Calculated properties

1. Pb$_2$RbBr$_5$ [No. 140]: HSE06 hybrid DFT calculated electronic band gap 3.82 eV [experiment: optical gap = 3.51 eV (tetragonal layered, powder, optical absorption spectroscopy)]
2. La2PdI2 [R-3m]: HSE06 hybrid DFT calculated electronic band gap 0.00 eV
3. CoSr$_2$PoO$_6$ [No. 14]: r²SCAN+U calculated electronic band gap 0.62 eV
4. Mg2Mn3AlS8 [C2/m]: HSE06 hybrid DFT calculated electronic band gap 0.00 eV
5. CuNi [No. 12]: r2SCAN meta-GGA calculated electronic band gap 0.00 eV
6. NiRh$_2$Ge [No. 69]: HSE06 hybrid DFT calculated electronic band gap 0.00 eV
7. Mn$_3$Ta$_3$N [No. 109]: r2SCAN meta-GGA calculated electronic band gap 0.00 eV
8. AuGeTe [No. 29]: HSE06 hybrid DFT calculated electronic band gap 0.00 eV